Computed values

Calculations on TiCl3 (space group Immm, No. 71) with r2SCAN+rVV10 yield a volume of 25.9 Å^3/atom. When TiCl3 (R-3) is measured, the volume is 24.04 Å³/atom (diffraction).